First-principles data

orthorhombic Si1 Ti1 Zn1 (space group Cmcm) by r2SCAN+SOC -> mean atomic volume 14.9 Å³/atom
MgCd3Te4 (space group Pmm2) by r²SCAN -> formation energy -0.69 eV/atom
rhombohedral Cu1 Ir1 Sr1 Zn1 (space group R3m) by HSE06 -> second-order elastic constant C13 21.18 GPa, second-order elastic constant C33 97.07 GPa, second-order elastic constant C44 13.75 GPa, Hill-averaged Poisson ratio 0.314, speed of sound (longitudinal, polycrystalline) 3.631 km s⁻¹, shear sound speed (polycrystalline) 1.889 km s⁻¹
orthorhombic K3 S2 Sb1 Se2 (space group Fmm2) by WC -> calculated bandgap energy 1.81 eV
orthorhombic Co1 Ir1 Nb1 Ru1 (space group Pmmm), under 1.5 GPa by LDA -> average DOS within approximately ±0.2 eV of the Fermi level 0.866 states/eV per atom, average band velocity magnitude at EF 4.068 10⁵ m/s
Cs2O8IBr (space group I-4m2) by HLE16 -> ⟨ε∞⟩ 2.170, mean long-wavelength refractive index 1.473, extraordinary minus ordinary refractive index -0.011
NaH2N (space group P-421m), -1.5% biaxial strain in the (001) plane by PBEsol+D3(BJ) -> E_strain 0.854 meV atom⁻¹, average of the two in-plane principal stresses (tension taken as positive) -1.055 GPa
tetragonal Ag1 Pd2 Sc1 (space group P4/mmm) by r²SCAN (remark: without LO-TO splitting) -> highest phonon wavenumber at q = 0 (without LO–TO splitting) 210 cm^-1
orthorhombic Al5 As6 In1 (space group C222) by HSE06 -> calculated minimum direct band gap 2.131 eV, hole conductivity effective mass (directional harmonic mean) 0.240 mₑ, G_VRH 41.44 GPa, E_Hill 104.4 GPa, Hill-averaged Poisson ratio 0.260, Vickers hardness (empirical model) 6.257 GPa
orthorhombic Nb1 Ta1 V1 (space group Imma), [100], [001] shear strain component = +4.5% by PBEsol -> lowest Γ-point phonon frequency excluding acoustic modes (imaginary reported as negative) 89.58 cm^-1
B1 InN, +3% [110] uniaxial strain by GFN1-xTB (tight binding) (remark: without LO-TO splitting) -> highest phonon wavenumber at q = 0 (without LO–TO splitting) 265 cm^-1; vs experimental value: InN (F-43m): highest zone-centre phonon 457 cm⁻¹ (film, Raman scattering)
tetragonal C4 Sc4 Ti1 (space group I4/m) by r²SCAN -> electron-phonon resistivity at 300 K 84.1 μΩ-cm
1T-VS2 (space group P-3m1), +1.2% [11-20] uniaxial strain by r2SCAN+D3(BJ) -> mean atomic volume 17.5 Å³/atom
triclinic Cs1 H4 Rb1 Si2 (space group P1) by DD-r2SCANH -> calculated bandgap energy 3.98 eV
tetragonal Nb1 Pt1 Ru2 (space group P4/mmm) by PBEsol (remark: without LO-TO splitting) -> highest phonon wavenumber at q = 0 (without LO–TO splitting) 207 cm^-1
hexagonal Gd2O3 (space group P-3m1), -3.6% biaxial strain in the (10-10) plane, other dimensions held by r²SCAN -> lowest Γ-point phonon frequency excluding acoustic modes (imaginary reported as negative) 115.4 cm^-1